Computed values

Within r2SCAN, Cm3Pd2Ga5Al4 [Immm] is found to have a calculated density of 8.93 g/cc, a decomposition energy ΔE_d (compound minus competing phases) of 38 meV per atom, an E_coh of 4.09 eV per atom and a total density of states (TDOS) at E_F of 0.30 per eV per atom.
Au₄Tl₂Se₃ [Pmmn] was studied in r2SCAN+rVV10, where its net magnetization equals 0.00 μ_B/atom.
LiLuO2 [P21/c] was studied in HSE06, where its calculated E_g equals 5.82 eV.
Within r2SCAN+rVV10, Hf₃CaO₆F₂ [P2/c] is found to have a net magnetization of 0.00 μ_B/atom.
Fe₃Ca₂O₈ [C2] was studied in r2SCAN, where its V/N equals 11.5 Å³/atom.
Within r2SCAN+D3, H₃P₂OBr₃ [Cm] is found to have a net magnetization of 0.00 μ_B/atom.
Within r2SCAN, TlCuC₂N₂ [P2₁/c] is found to have a V/N of 18.4 Å³/atom.
SnCsF₃ [Cmcm] was studied in r2SCAN+rVV10, where its calculated density equals 4.50 g/cc and its E_coh equals 4.11 eV per atom.
Within r2SCAN, RuMoAs₂ [Pmn2₁] is found to have a net magnetization of 0.00 μ_B/atom.
Within r2SCAN+U, MnNaO₂ [P2₁/c] is found to have a V/N of 11.1 Å³/atom. Measurements on MnNaO2 (C2/m) find a volume of 10.70 Å³/atom (diffraction).
Within HSE06, Ti₂Ca₃O₇ [I4/mmm] is found to have a V/N of 11.9 Å³/atom.
NiLiS₂ [I4̄2d] was studied in r2SCAN linear response, Monte Carlo, where its Néel point calculated by the linear-response method equals 473 K.
spinel Fe₂ZnO₄ (bands: r2scan) was studied in constrained RPA (on r2SCAN's bands without spin), where its cRPA Hubbard U for the frontier d bands equals 4.3 eV, its J_H (cRPA, frontier d bands) equals 0.51 eV, its frontier d-band interaction-to-bandwidth ratio U/W (cRPA) equals 1.12 and its ratio of the intersite electron-transfer energy cost to the hopping-induced orbital broadening equals 2.66.
Within r2SCAN, Pt₄NiLa [P6̄m2] is found to have a net magnetization of 0.00 μ_B/atom.
AuCuPdMg [P4/nmm] was studied in r2SCAN, where its calculated density equals 10.78 g/cc, its decomposition energy ΔE_d (compound minus competing phases) equals 45 meV per atom, its E_coh equals 3.68 eV per atom and its total density of states (TDOS) at E_F equals 0.27 per eV per atom.
MoCu₃O₆ [P1] (compare: mixture) was studied in PBEsol against the same mixture, where its E(compound) − E(competing-phase mixture) in PBEsol equals 95 meV per atom.
Within r2SCANh, GaAuHf [F4̄3m] is found to have a calculated direct band gap of 1.55 eV and a calculated density of 12.31 g/cc.
Y3Mn5Fe [P1] was studied in r2SCAN, where its formation enthalpy equals -0.03 eV per atom.
Within G₀W₀@r2SCAN, before the exciton, TlI [Cmcm] is found to have a calculated QP gap E_g (G₀W₀, no e–h interaction) of 3.26 eV.
V3RuP4 [Cmce] was studied in PBEsol, fully quasi-harmonic, where its average linear CTE at 300 K from full quasi-harmonic PBEsol calculations equals 8.6 ×10⁻⁶ K⁻¹.
TcNiBa₂O₆ [R3̄m] was studied in r2SCAN+U (remark: the magnetic order is undecided), where its net magnetization equals 0.30 μ_B/atom.
Within r2SCAN+rVV10, BiBa₂O₃I [R3̄] is found to have a net magnetization of 0.00 μ_B/atom.
Within r2SCAN+rVV10, CoBr2·2H2O [C2/m] is found to have a calculated E_g of 1.70 eV.
Sn₄AuRb₃ [Pmmn] was studied in HSE06, where its calculated direct band gap equals 1.14 eV.
AuKBr₃ [I4/mmm] was studied in r2SCAN+rVV10, where its V/N equals 31.8 Å³/atom.
Cs3BaMg2Bi3 [Pmmn] was studied in HSE06, where its calculated E_g equals 1.06 eV.
double perovskite NbScBa₂O₆ [Fm3̄m] (compare: mixture) was studied in PBE, where its equilibrium volume V_0 (GGA-PBE) equals 14.23 Å³/atom and its GGA-PBE formation energy E_form equals -3.118 eV per atom.
Ga₂TlKRb [I4/mmm] was studied in r2SCAN, where its compression modulus equals 21 GPa.
Ga₂Eu [Fd3̄m] was studied in PBE, where its V/N equals 21.5 Å³/atom. Experiment gives Ga2Eu (Imma) a volume of 22.55 Å³/atom (293 K, diffraction).
BiAsO4 [I41/amd] was studied in PBE, where its calculated direct band gap equals 3.38 eV.
Within r2SCAN+U, In₂FeLiO₅ [P3m1] is found to have a V/N of 11.5 Å³/atom.
BeCN₂ [R3m] was studied in HSE06+D3, where its V/N equals 8.8 Å³/atom.